{"compound": "PtSnNbS₆", "space_group": "Cm", "method": "PBE+D3(BJ)", "density of states within about 0.2 eV of the Fermi energy [states/eV per atom]": 0.401}
{"compound": "CdI2-type PtO₂", "method": "rVV10", "softest optical mode frequency at q = 0 (negative if unstable) [cm⁻¹]": 487.5}
{"compound": "AgMnP", "space_group": "P-62m", "method": "DFT-PBE", "total magnetic moment per atom [Bohr magnetons per atom]": 1.26}
{"compound": "CdZnTe2", "space_group": "R3m", "system": "-2.25% biaxial strain in the (0001) plane, other dimensions held", "method": "AM05", "calculated minimum direct band gap [eV]": 0.828}
{"compound": "Cd₆HfCa", "space_group": "P4/mmm", "system": "[100] axis strained uniaxially by -0.8%", "method": "DFT-PBEsol", "lattice parameter c [angstrom]": 4.527, "ρ_calc [g/cc]": 8.577, "⟨d_NN⟩ [angstrom]": 3.015, "d_min(Ca–first shell) [angstrom]": 3.076, "maximum first-shell Ca–neighbour separation r_max [angstrom]": 3.210, "avg. transverse strain ε_T [%]": 0.191}
{"compound": "FeB-type TiSi", "system": "(001) in-plane biaxial strain of +2.4%", "method": "DFT-r2SCAN", "volume per atom [Å3/atom]": 15.3}
{"compound": "anatase-type SnO₂", "system": "with the lattice vectors of ZrO₂", "method": "TASK", "calculated energy gap [eV]": 3.12, "measured": "unstrained SnO2 (P42/mnm): band gap 3.3 eV (powder, diffuse-reflectance absorption edge)"}
{"compound": "calcite-type CdCO₃", "method": "DFT (LDA)", "effective mass of electrons [mₑ]": 0.60}